Compound; Symmetry; Case; Method; Result; observed
rock salt LuS; Fm-3m; -; r2SCAN; "electronic DOS in a window of about ±0.2 eV centered on the Fermi energy 0.401 states/eV per atom; avg. Fermi velocity vF 9.731 10⁵ m/s; directionally averaged bare plasma frequency 7.387 eV; direction-averaged ρλ 9.308 10⁻¹⁶ Ω m²"; -
hcp Ag; -; -; PBE+rVV10L; "electronic DOS in a window of about ±0.2 eV centered on the Fermi energy 0.282 states/eV per atom; avg. Fermi velocity vF 13.44 10⁵ m/s; directionally averaged bare plasma frequency 8.991 eV; free-carrier plasma energy in the ab plane 9.012 eV; Drude plasma frequency for light polarized along c 8.948 eV; direction-averaged ρλ 8.465 10⁻¹⁶ Ω m²"; Ag (Fm-3m): plasma energy = 9.1 eV (Drude, interband term separate), plasma energy = 9 eV, plasma energy = 9.1 eV (300 K, infrared Drude fit)
Pd2BC2; I4/mmm; -; vdW-DF-C09; electronic DOS in a window of about ±0.2 eV centered on the Fermi energy 0.414 states/eV per atom; -
C15 Ni2Lu; -; -; PBEsol; electronic DOS in a window of about ±0.2 eV centered on the Fermi energy 0.622 states/eV per atom; -
Nb; -; under 10 GPa; PBE; "electronic DOS in a window of about ±0.2 eV centered on the Fermi energy 1.392 states/eV per atom; avg. Fermi velocity vF 6.027 10⁵ m/s; directionally averaged bare plasma frequency 9.886 eV; direction-averaged ρλ 3.677 10⁻¹⁶ Ω m²"; Nb (Im-3m) at ambient pressure: plasma energy = 7.21 eV (from infrared Drude fit, optical), product of resistivity and mean free path = 3.7 10⁻¹⁶ Ω m² (the empirical constant of Goodman and Kuhn)
Pt2RhIr; P3m1; with the lattice vectors of IrRhAl2; LDA; "electronic DOS in a window of about ±0.2 eV centered on the Fermi energy 1.415 states/eV per atom; avg. Fermi velocity vF 3.294 10⁵ m/s"; -
TaGa3; I4/mmm; -1.2% biaxial strain in the (001) plane; PBEsol+SOC; "electronic DOS in a window of about ±0.2 eV centered on the Fermi energy 0.183 states/eV per atom; avg. Fermi velocity vF 3.640 10⁵ m/s"; -
TiZr2N3; I4/mmm; -; r2SCAN; "electronic DOS in a window of about ±0.2 eV centered on the Fermi energy 0.355 states/eV per atom; directionally averaged bare plasma frequency 7.016 eV; free-carrier plasma energy in the ab plane 8.007 eV; Drude plasma frequency for light polarized along c 4.411 eV; direction-averaged ρλ 7.945 10⁻¹⁶ Ω m²; basal-plane resistivity scaling figure of merit (ρ0λ) 6.307 10⁻¹⁶ Ω m²"; -